Computed values

[DFT-PBEsol] MgZn2O3 (I4/mmm), (001) plane strained biaxially by +0.75%: cell volume per atom = 9.7 Å³/atom
[MACE-MPA-0 (machine-learned potential)] PtPd2Al (I4/mcm): compression modulus = 163 GPa
[DFT-HSE06] ordered Sn0.625Ge0.375 (P1): DOS within ~0.2 eV of E_F = 0.109 states/eV per atom
[r²SCANh] 3R-tungsten disulfide (R3m), +2.4% biaxial strain in (0001), no Poisson relaxation: computed band-gap energy = 1.34 eV [expt.: unstrained WS2 (3R, R3m): optical gap 2.07 eV]
[DFT-HSE06] Mg5HgS2Te4 (P3m1): cell volume per atom = 30.1 Å³/atom
[r²SCAN+D4] K2InLiTeSe (I212121), on the lattice of K2NaLiTeSe: DOS within ~0.4 eV of E_F = 0.155 states/eV per atom
[DFT-HSE06] Rh3Al (I4/mmm) (remark: doubtful: it includes the strain energy of another functional's geometry): ΔE_f = -0.65 eV/atom
[PET-OMat-S (machine-learned potential)] Ca8SnGeP2 (I4/mmm), pressure: 3 GPa: lowest optical-branch frequency at the BZ center (negative for an imaginary mode) = 86.43 cm^-1
[DFT-r2SCAN] Y6CoO12 (R-3): ρ = 5.239 g/cm3, avg. NN distance r_NN = 2.070 angstrom, length of lattice vector a = 9.638 angstrom, unit cell dimension c = 9.272 angstrom, average distance from the Y site to its 7 nearest neighbors = 2.323 angstrom
[DFT-HSE06] Zr5Mo (C2/m): DOS within ~0.2 eV of E_F = 0.909 states/eV per atom
[WC] MnRuNiAl (F-43m): magnetization M = 0.99 μB/atom
[DFT-PBEsol] Zn7S2Te5 (R3m) (remark: without LO-TO splitting): maximum zone-center phonon frequency (no LO-TO splitting) = 316 cm^-1
[DFT (LDA)] BaNi3 (R-3m), +2% uniaxial strain parallel to [0001]: DOS within ~0.2 eV of E_F = 0.880 states/eV per atom, avg. Fermi velocity v_F = 2.852 10⁵ m/s, strain-induced change in total energy = 2.621 meV atom⁻¹, σ (uniaxial, tension positive) = 2.595 GPa
[DFT-PBEsol] HgCdSTe (P3m1): compression modulus = 48 GPa
[DFT-PBEsol] RbNaMg2As2 (P4mm) (remark: without LO-TO splitting): maximum zone-center phonon frequency (no LO-TO splitting) = 298 cm^-1
[DFT-PBEsol] Au3Cd2 (I4/mmm) (remark: doubtful: it relaxed to a cell whose proportions differ from the given one's by over 8%): computed band-gap energy = 0.00 eV
[rev-vdW-DF2] In3Al2P5 (I-4m2): cell volume per atom = 23.7 Å³/atom
[BLYP] Sr2TiNbO6 (I4/m), +2% uniaxial strain along [110]: DOS within ~0.2 eV of E_F = 0.226 states/eV per atom
[DFT-r2SCAN] Sc2SeO (R-3m): ΔE_f = -2.33 eV/atom
[SevenNet-l3i5 (machine-learned potential)] Cd2OS (P3m1), pressure: 1 GPa: cell volume per atom = 21.0 Å³/atom
[PBEsol+DMFT] MnCo4Pd (P2/m): computed band-gap energy = 0.00 eV
[DFT-PBEsol] BaCaS2O8 (R-3): compression modulus = 51 GPa
[DFT-HSE06] Sc2O (P-3m1): DOS within ~0.2 eV of E_F = 0.620 states/eV per atom, avg. Fermi velocity v_F = 3.692 10⁵ m/s
[DFT-PBEsol] TiTa2 (I4/mmm), with the lattice vectors of TiV2 (remark: doubtful): electrical resistivity at 300 K = 30.8 μΩ-cm
[DFT-PBEsol] Ca4TeSF4 (C2/m): ε(0) = 10.2
[TM] rutile SnO2 (P42/mnm), +2% biaxial strain in the (100) plane: cell volume per atom = 12.5 Å³/atom [expt.: unstrained SnO2 (P42/mnm): volume 11.92 Å³/atom (diffraction)]
[PBEsol+SOC] CsVI3 (P63/mmc) (remark: not the ground state): largest atomic spin magnetic moment = 2.617 μ_B, largest orbital moment magnitude on any atom = 0.031 μ_B [expt.: ordered moment 1.64 μB (CsNiCl3 type, for V, neutron diffraction)]
[DFT-r2SCAN] Co3Al2Ge2 (Immm), +0.5% biaxial strain in the (100) plane (remark: without LO-TO splitting): maximum zone-center phonon frequency (no LO-TO splitting) = 382 cm^-1
[DFT-r2SCAN] TiAgIn (F-43m): maximum zone-centre phonon frequency ω_max of the modelled cell = 219.2 cm^-1
[DFT (LDA)] LiHgBiF6 (P3), [0001] axis strained by +1%, remaining dimensions unchanged: computed smallest direct gap = 3.747 eV
[DFT-r2SCAN] TiAg2Au (I4/mmm) (remark: doubtful: it relaxed to a cell whose proportions differ from the given one's by over 8%): speed of sound (longitudinal, polycrystalline) = 3.836 km s⁻¹, shear sound speed (polycrystalline) = 1.823 km s⁻¹, Debye temperature Θ_D from the average sound velocity = 236.8 K
[DFT-PBEsol] SrAl2Te4 (P4/nbm), -2% biaxial strain in the (110) plane (remark: doubtful): average ε_∞ = 8.168, directionally averaged long-wavelength refractive index = 2.858